Simulation summary

Task: estimate the DFT-LDA result for B2 nickel monoaluminide (Pm-3m) (uniaxial ε_[110] = +2%, ε_⊥ = 0).
Answer: minimum optical phonon frequency ω_min at the Γ point (imaginary modes negative) 282.2 cm-1

Task: estimate the HSE06 hybrid DFT result for HfRhNiCu (Pmmm).
Answer: electronic density of states near the Fermi level (within about 0.2 eV) 0.231 states/eV per atom and average band velocity magnitude at E_F 3.460 10⁵ m/s

Task: estimate the DFT-LDA result for Mo2AlRh (Cmmm) (remark: doubtful).
Answer: electronic density of states near the Fermi level (within about 0.2 eV) 0.662 states/eV per atom and average band velocity magnitude at E_F 4.592 10⁵ m/s

Q: What does r2SCAN meta-GGA give for MnCuZn6 (P4/mmm) (+1% biaxial strain in the (001) plane)?
A: The electronic density of states near the Fermi level (within about 0.2 eV) is 0.264 states/eV per atom, the spin polarization around the Fermi energy is -27.16 %, the maximum local spin moment is 3.664 μ_B and the direction-averaged in-plane stress σ_ip (positive for tension) is 0.873 GPa.

Q: What does MACE-MPA-0 (machine-learned potential) give for Li2GaBTe4 (I-4)?
A: The V/N is 27 Å3/atom.

Q: What does r2SCAN meta-GGA give for MgCdPd3Si (R3m) (+1.6% uniaxial strain along [1-100], other dimensions held) (remark: without LO-TO splitting)?
A: The highest optical phonon frequency at Γ is 339 cm-1.

Q: What does r2SCAN meta-GGA give for Au2CuSn (R3m)?
A: The electronic density of states near the Fermi level (within about 0.2 eV) is 0.329 states/eV per atom, the average band velocity magnitude at E_F is 10.10 10⁵ m/s, the unscreened plasma energy averaged over polarisation directions is 7.372 eV, the ab-plane unscreened plasma frequency is 7.530 eV, the ħω_p,c is 7.047 eV and the ρ × λ (directional average) is 10.40 10⁻¹⁶ Ω m².

Q: What does r2SCANh give for NaAgF2 (P6_3/mmc)?
A: The theoretical E_g^dir is 3.317 eV and the median optical transition energy is 11.20 eV.

Q: What does r2SCAN+rVV10 give for Sn2Ge2Se3Te (Pm) (uniaxially strained by +3% along [010]) (remark: without LO-TO splitting)?
A: The highest optical phonon frequency at Γ is 210 cm-1.

Q: What does HSE06 hybrid DFT give for YAg (Pm-3m)?
A: The V/N is 24 Å3/atom.
In the lab, it shows a volume of 23.52 Å³/atom (diffraction).

Q: What does PBEsol+DMFT give for Co2RuSi2 (I4/mmm) (+2% (001) biaxial strain)?
A: The theoretical band gap is 0.0 eV.

Task: estimate the r2SCAN meta-GGA result for NaCuHgSiS4 (I-4).
Answer: formation energy per atom -0.7 eV per atom

Q: What does rev-vdW-DF2 give for Nb4V2CN5 (P3m1) (remark: doubtful: it includes the strain energy of another functional's geometry)?
A: The formation energy per atom is -1.2 eV per atom.

Q: What does HSE06 hybrid DFT give for Pd3PtAg2S6 (P-3m1) (at 16 GPa)?
A: The volumetric strain is -15.62 %.

Q: What does r2SCAN-L give for PbO2 (lead(IV) oxide) (C2/m) (uniaxially strained by +1% along [010])?
A: The electronic density of states near the Fermi level (within about 0.2 eV) is 0.158 states/eV per atom.

Q: What does DFT (PBEsol) give for ScHfN2 (R-3m)?
A: The bulk resistivity at room temperature is 10 micro-ohm cm.